{"compound": "LuSi", "space_group": "Cmcm", "method": "rVV10", "lattice constant a [Å]": 4.163, "lattice constant b [Å]": 10.287, "lattice constant c [Å]": 3.765, "measured": "a = 4.15, c = 3.75 Å (on the paper's own axes)"}
{"compound": "PdGd", "space_group": "Cmcm", "method": "HSEsol", "lattice constant a [Å]": 3.733, "lattice constant b [Å]": 10.423, "lattice constant c [Å]": 4.589, "measured": "a = 3.736, b = 10.55, c = 4.548 Å (diffraction, on the paper's own axes)"}
{"compound": "francisite (BiCu₃O₈Se₂Cl)", "method": "HSEsol", "lattice constant a [Å]": 6.293, "lattice constant b [Å]": 9.571, "lattice constant c [Å]": 7.207, "measured": "a = 6.354, b = 9.63, c = 7.22 Å (diffraction, on the paper's own axes)"}
{"compound": "rhombohedral B₄C", "space_group": "R3̄m", "method": "rev-vdW-DF2", "lattice constant a [Å]": 5.635, "lattice constant c [Å]": 12.091, "measured": "a = 5.6, c = 12.1 Å"}
{"compound": "YCl₃", "space_group": "C2/m", "method": "SCAN", "lattice constant a [Å]": 6.920, "lattice constant b [Å]": 11.913, "lattice constant c [Å]": 6.502, "cell angle β [degrees]": 110.16, "measured": "a = 6.92, b = 11.94, c = 6.44 Å (diffraction, on the paper's own axes)"}
{"compound": "Tl₆SeI₄", "space_group": "P4/mnc", "method": "revPBE", "remark": "it relaxed far from the starting structure", "lattice constant a [Å]": 10.179, "lattice constant c [Å]": 10.336, "measured": "a = 9.178, c = 9.675 Å (diffraction)"}
{"compound": "Rh₂Si", "space_group": "Pnma", "method": "RPBE", "lattice constant a [Å]": 5.527, "lattice constant b [Å]": 3.975, "lattice constant c [Å]": 7.455, "measured": "a = 5.41, b = 3.93, c = 7.38 Å (X-ray diffraction, on the paper's own axes)"}
{"compound": "KSbSe₂", "space_group": "P1̄", "method": "optB86b-vdW", "lattice constant a [Å]": 6.436, "lattice constant b [Å]": 6.414, "lattice constant c [Å]": 12.482, "cell angle α [degrees]": 99.29, "cell angle β [degrees]": 99.38, "cell angle γ [degrees]": 102.94}
{"compound": "GaDy₄SbS₉", "space_group": "Aea2", "method": "AM05", "lattice constant a [Å]": 13.358, "lattice constant b [Å]": 13.631, "lattice constant c [Å]": 13.973, "measured": "a = 13.476, b = 13.81, c = 14.011 Å (293 K, diffraction, on the paper's own axes)"}
{"compound": "SmRh2", "space_group": "Fd-3m", "method": "vdW-DF2", "lattice constant a [Å]": 7.821, "measured": "a = 7.54 Å (MgCu2 type, Sm-rich)"}
{"compound": "BaZnP2O7", "space_group": "P-1", "method": "r2SCAN+D3", "lattice constant a [Å]": 5.296, "lattice constant b [Å]": 7.269, "lattice constant c [Å]": 7.562, "cell angle α [degrees]": 102.48, "cell angle β [degrees]": 92.27, "cell angle γ [degrees]": 94.12}
{"compound": "Ga₄BaSe₇", "space_group": "Pc", "method": "HSE06 hybrid DFT", "lattice constant a [Å]": 7.677, "lattice constant b [Å]": 6.583, "lattice constant c [Å]": 14.968, "cell angle β [degrees]": 120.73, "measured": "a = 7.625, b = 6.511, c = 14.702 Å (X-ray diffraction, on the paper's own axes)"}
{"compound": "pyrite-type NiS₂", "method": "BLYP", "lattice constant a [Å]": 5.810, "measured": "a = 5.687 Å"}
{"compound": "InTi₂C MAX phase", "method": "rVV10", "lattice constant a [Å]": 3.160, "lattice constant c [Å]": 14.219, "measured": "a = 3.13, c = 14.06 Å (MAX phase)"}
{"compound": "CuCaP₂O₇", "space_group": "P2₁/c", "method": "BLYP", "lattice constant a [Å]": 5.359, "lattice constant b [Å]": 8.231, "lattice constant c [Å]": 13.623, "cell angle β [degrees]": 110.61}
{"compound": "post-perovskite PtCaO₃", "method": "B3LYP", "lattice constant a [Å]": 3.158, "lattice constant b [Å]": 10.067, "lattice constant c [Å]": 7.392, "measured": "a = 3.126, b = 9.92, c = 7.351 Å (on the paper's own axes)"}
{"compound": "SrO₂", "space_group": "I4/mmm", "method": "PBE0", "lattice constant a [Å]": 3.537, "lattice constant c [Å]": 6.688, "measured": "a = 3.57, c = 6.63 Å (tetragonal, X-ray diffraction)"}
{"compound": "eulytine-type Bi₄Ge₃O₁₂", "method": "optB88-vdW", "lattice constant a [Å]": 10.579, "measured": "a = 10.52 Å"}
{"compound": "tetragonal Na3SbS4", "space_group": "P-421c", "method": "HSEsol", "lattice constant a [Å]": 7.080, "lattice constant c [Å]": 7.233, "measured": "a = 7.163, c = 7.295 Å (tetragonal, synchrotron powder XRD)"}
{"compound": "ZrSiO₄", "space_group": "I4₁/amd", "method": "optB88-vdW", "lattice constant a [Å]": 6.648, "lattice constant c [Å]": 6.031, "measured": "a = 6.604, c = 5.979 Å (zircon, 298 K, X-ray diffraction)"}
{"compound": "fluorite-type LuH2", "space_group": "Fm-3m", "method": "r2SCAN meta-GGA", "lattice constant a [Å]": 4.993, "measured": "a = 5.033 Å (fluorite type)"}
{"compound": "PbLi₂GeS₄", "space_group": "I4̄2m", "method": "PBE0", "lattice constant a [Å]": 6.512, "lattice constant c [Å]": 7.849, "measured": "a = 6.522, c = 7.76 Å"}
{"compound": "yellow-phase PbCsI₃", "method": "vdW-DF-cx", "lattice constant a [Å]": 10.399, "lattice constant b [Å]": 4.763, "lattice constant c [Å]": 17.704, "measured": "a = 10.434, b = 4.79, c = 17.761 Å (293 K, diffraction, on the paper's own axes)"}
{"compound": "gamma-InSe", "space_group": "R3m", "method": "HSE06+D3", "lattice constant a [Å]": 3.983, "lattice constant c [Å]": 24.555, "measured": "a = 4 Å (rhombohedral, X-ray diffraction)"}